Compound	Symmetry	Case	experiment	Method	Remark	Result
rutile-type SiO2	-	-	volume = 7.79 Å³/atom (diffraction)	HSE06	-	atomic volume 7.8 A^3/atom
tetragonal TiPt2O6	P42/mnm	-	-	r²SCAN	-	net spin moment 0.00 μ_B/atom
Zn2SiO4-III	Pnma	-	-	G0W0 from r2SCAN (with r2SCAN's spin-orbit coupling added)	-	minimum vertical band gap from one-shot GW with spin-orbit coupling 5.76 eV; calculated direct QP gap minus fundamental QP gap (G_0W_0, SOC included) 0.00 eV
triclinic Sb3O6B	P-1	-	-	HSE06	without LO-TO splitting	highest phonon wavenumber at q = 0 (without LO–TO splitting) 1343 cm-1
tetragonal SrTe3O8	P42/m	-	-	r²SCAN	-	ε(0) 22.1
trigonal In2Sc4O9	P-3c1	-	-	r²SCAN	-	r2SCAN electronic dielectric constant 4.33
tetragonal Be2ZnS3	I-4m2	-	-	HSE06	-	net spin moment 0.00 μ_B/atom
cubic Ga11Sr4Si12	Pm-3n	element: Sr	-	a learned potential, harmonic, on a structure that the potential relaxed and DFT didn't	-	wavenumber of the lowest-lying q = 0 optical phonon computed with an ML potential (negative for an unstable mode) 28 cm-1; ML-potential frequency of the top Gamma-point phonon excluding the LO shift 422 cm-1; lowest vibrational wavenumber among modes that double the unit cell (machine-learned force field, negative when imaginary) 22 cm-1; largest imaginary phonon frequency from a machine-learning potential (given as negative, 0 if none) 0 cm-1; highest phonon frequency from a machine-learned interatomic potential 423 cm-1; MLIP-predicted mean phonon wavenumber 190 cm-1
rhombohedral Pt3La8Te5	R-3m	-	-	r²SCAN	-	hyperbolic bandwidth 0.00 eV; chroma 16; lightness index L* 52; CIELAB a* 0.00; CIE b* -16; smallest eigenvalue of the plasma frequency tensor 1.35 eV
LaSbS4	I41/a	-	-	HSE06	-	atomic volume 25.1 A^3/atom
hexagonal Ta4SrO11	P6322	-	-	r²SCAN	-	calculated energy gap 4.05 eV
CeHf3O8	P-1	-	-	HSE06	-	electronic part of the relative permittivity (εel) 4.54; min. optical phonon freq. (Γ point) 68 cm-1; maximum phonon frequency ω_max at Γ (with NAC) 769 cm-1
cubic WV2(311) slab	Fd-3m	-	-	r²SCAN	-	workfunction 4.25 eV
trigonal Rb4Cs14O7(12-32) slab	P-3	-	-	r2SCAN+rVV10	-	specific surface energy 0.17 J/m²
wurtzite BeTe	P63mc	(10-10) surface	-	r2SCAN+rVV10	-	E_vac − E_VBM 5.40 eV
cubic PtScLiSi	F-43m	-	-	r²SCAN	-	atomic volume 14.7 A^3/atom
hexagonal GeTa5N4	P-6m2	-	-	r²SCAN	-	incompressibility 303 GPa
orthorhombic Pt3NiO4	Cmmm	-	-	r2SCAN+U	the magnetic order is undecided	net spin moment 0.19 μ_B/atom
rhombohedral Nb3TiLaSr3O12	R-3m	-	-	r²SCAN	-	polarization-dependent reflectance difference (633 nm) 5 points; ⟨ε2^inter⟩ (λ = 800–2500 nm) 3.8; mean absorption cross section per unit volume of a small sphere in water at wavelengths from 700 to 1350 nm 35.3 μm² per μm³; mean absorption cross section per unit volume of a small sphere in water at wavelengths from 400 to 700 nm 21.4 μm² per μm³
rhombohedral Pt2Na3	R-3c	-	-	r²SCAN	-	calculated energy gap 0.00 eV
trigonal NbSr2Li3P4	P-3m1	temperature: 300	-	derived from AMSET without the carriers' screening of phonons (r2SCAN's bands fitted to HSE06's, with spin-orbit coupling), and from the phonons' Boltzmann equation (r2SCAN)	-	figure of merit zT at 900 K and optimal hole doping, with κl scaled from its 300 K value 0.45
triclinic ordered Ba3Sr1.5Ca0.5Ge2N6(10-1) slab	P1	-	-	r²SCAN	-	specific surface energy 0.74 J/m²
monoclinic ordered AgGeSbSe2.5S0.5	P21	-	-	r²SCAN	-	incompressibility 30 GPa
monoclinic ordered BeSiAs1.5P0.5	C2	-	-	AMSET without the carriers' screening of phonons (r2SCAN's bands fitted to HSE06's, with spin-orbit coupling)	-	AMSET-calculated mobility at 600 K for a hole concentration of 10¹⁹ cm⁻³ 80 cm²/(V s)
triclinic Cu3ThLaBaSb4	P1	-	-	perturbation theory (r2SCAN)	-	ε_inf specified in the AMSET settings 22.1
tetragonal NiNa2O2	I4/mmm	-	-	r2SCAN+U	-	crystal density 3.27 g/cm³; energy relative to competing phases 56 meV per atom
orthorhombic K3TeSe2Cl	Amm2	-	-	r2SCAN+rVV10	-	formation energy -1.30 eV atom⁻¹
Cu2WTe4	I-42m	temperature: 300	-	Boltzmann equation in r2SCAN+rVV10	-	direction-averaged lattice contribution to the thermal conductivity at room temperature from Boltzmann transport theory at the r2SCAN level 3.49 W m-1 K-1; lowest principal lattice thermal conductivity at room temperature from the phonon Boltzmann equation with r2SCAN force constants 1.34 W m-1 K-1; κL anisotropy (max/min) at room temperature from the r²SCAN phonon BTE 3.40; mean relative spectral width of the phonon modes at room temperature from Boltzmann transport theory at the r²SCAN level 0.94 %; relative coherence contribution to the lattice thermal conductivity at room temperature (BTE, r2SCAN) 1.24 %
orthorhombic SnCdSe3	C2221	-	-	r2SCAN+rVV10	-	net spin moment 0.00 μ_B/atom
monoclinic SbSe2	C2/m	-	-	r2SCAN+rVV10	-	crystal density 5.64 g/cm³; energy relative to competing phases -2 meV per atom; cohesive energy Ec 2.98 eV atom⁻¹
Mn2AlHf2N5	R3m	-	-	r²SCAN	-	atomic volume 11.9 A^3/atom
Tb2MnO4(PO4)	I-4m2	-	-	HSE06	4f levels left out	calculated energy gap 3.21 eV